Task: estimate the PET-OMAD-S (machine-learned potential) result for Be2SnGePAs3 (P1, No. 1) (under 1 GPa).
Answer: volume 19.8 Å³ per atom

Q: What does PET-OMat-S (machine-learned potential) give for open-framework silicon (Si24) (uniaxial strain ∥ [001]: -0.8%)?
A: The energy relative to the unstrained cell is 0.556 meV/atom and the uniaxial stress, positive in tension is -0.993 GPa.

Measurements on Ar (Fm-3m) find a band gap of 14.15 eV.
Q: What does r2SCAN+D3(BJ) give for bcc argon?
A: The calculated smallest direct gap is 9.561 eV.

Task: estimate the LDA result for CoIrAl (F-43m, No. 216) (spin spiral, turn angle 120°).
Answer: magnetic moment 0.00 μB per atom